Simulation summary

## Cr2Nb2C3Si (P3m1)
PET-OMat-S (machine-learned potential) results
volume: 11 Å³ per atom

## Pt4AlTlP3I3 (P3m1), -4.5% uniaxial strain along [0001]
PBEsol results
volume: 21 Å³ per atom

## ZrSSe, atomically thin sheet
PBE results
remark: doubtful
ionization potential: 6.5 eV

## In4Ga2P3Sb3 (Cm), (001) in-plane biaxial strain of +0.8%
LDA results
energy relative to the unstrained cell: 1.051 meV/atom
mean in-plane stress, positive in tension: 0.766 GPa

## WS2 (tungsten(IV) sulfide) (P63/mmc), (0001) in-plane biaxial strain of -2%
GFN1-xTB (tight binding) results
calculated band gap: 1.8 eV
measured: WS2 (P63/mmc): band gap = 1.3 eV (single crystal, p-type)

## GeSi3O8 (P3), +1.6% uniaxial strain along [0001]
MACE-MPA-0 (machine-learned potential) results
volume: 17 Å³ per atom

## LaZn3Si2 (P6/mmm), initialized in the P6/mmm phase
PBEsol results
energy of formation: -0.2 eV per atom

## TiSiC2 (Cm), (001) in-plane biaxial strain of -1.2%
PBE results
longest distance from C to its first shell of neighbours: 2.063 Å
strain normal to the (001) plane: 0.925 %

## Mg2CdZnO4 (C2/m)
PBE+D3(BJ) results
remark: doubtful: it includes the strain energy of another functional's geometry
energy relative to the R-3m order: 14.37 meV/atom

## CdTiO2Se (P4/mmm)
RPBE results
volume: 17 Å³ per atom

## HfSiC2 (P3m1)
TPSS results
remark: doubtful: it includes the strain energy of another functional's geometry
energy of formation: -0.2 eV per atom

## TaNbC2 (P4/mmm)
PBEsol results
density of states within about 0.2 eV of the Fermi level: 0.338 states/eV per atom
mean Fermi velocity: 8.476 10⁵ m/s

## PtS2 (platinum disulphide) (P-3m1), +1.6% [1-100] uniaxial strain
PET-MAD-S 1.6+D3(BJ) (machine-learned potential) results
remark: doubtful: it relaxed to a cell whose proportions differ from the given one's by over 8%
energy relative to the unstrained cell: 2.073 meV/atom
uniaxial stress, positive in tension: 2.235 GPa

## wurtzite aluminium nitride, +1% strain along [0001], no Poisson relaxation
PBEsol results
mean electron mass: 0.29 electron masses

## zinc-blende ZnSe, (111) in-plane biaxial strain of +1%
PBE results
remark: without LO-TO splitting
top optical phonon: 193 cm⁻¹
measured: unstrained ZnSe (zinc blende, F-43m): highest zone-centre phonon = 205 cm⁻¹ (powder, 300 K, Raman scattering)

## WNbP2Br2 (P-6m2), (0001) in-plane biaxial strain of -0.8%
r2SCAN+rVV10 results
density of states within about 0.2 eV of the Fermi level: 0.691 states/eV per atom